DFT results

compound & space group & system & experiment & functional & remark & result \\
\hline
SnGeSi & Pm & - & - & PET-MAD-S 1.6 (machine-learned potential) & - & heat of formation 0.09 eV/atom \\
AgSnN & P63mc & - & - & PBE+D2 & - & electronic density of states near the Fermi level (within about 0.2 eV) 0.043 states/eV per atom \\
tetragonal Sr2NdNi3O8 & P4/mmm & - & - & PBE+U & - & cell volume per atom 12.5 Å³/atom \\
TaS$_{2}$ & - & freestanding sheet & - & r²SCAN & - & E$_{vac}$ − E$_{F}$ 6.04 eV \\
K & Im$\bar{3}$m & - & bulk modulus = 3.2 GPa (experimental value quoted from Kittel's table) & r2SCAN+D3(BJ) & - & bulk modulus 4 GPa \\
Co$_{2}$GaSn & P4/mmm & at 9 GPa & - & PBEsol & - & mean magnitude of the group velocity on the Fermi surface 4.345 10⁵ m/s; maximum atom-resolved spin moment 0.681 Bohr magnetons \\
fluorite-type SnO$_{2}$ & - & - & SnO2 (rutile, P42/mnm): Poisson's ratio = 0.294 (298 K, Hill average from single-crystal constants, ultrasonic pulse) & r²SCAN & - & Poisson's ratio (Voigt–Reuss–Hill average) 0.363 \\
HfZrO3Te & - & sheet, -1% uniaxial strain along a shortest lattice vector & - & HSE06@PBE & - & theoretical band gap 1.47 eV \\
YScInN3 & Imm2 & - & - & rSCAN & - & theoretical band gap 1.61 eV \\
defect chalcopyrite ZnGa$_{2}$S$_{4}$ & I$\bar{4}$ & +2% biaxial strain in the (001) plane, other dimensions held & - & HSE06@PBE & - & theoretical minimum direct band gap 3.268 eV \\
NaLi2F3 & P2/m & - & - & PBEsol & - & electron effective mass m* 0.72 m_0 \\
SnPS$_{3}$ & C2/m & - & - & r2SCAN+rVV10 & doubtful: it includes the strain energy of another functional's geometry & heat of formation -0.41 eV/atom \\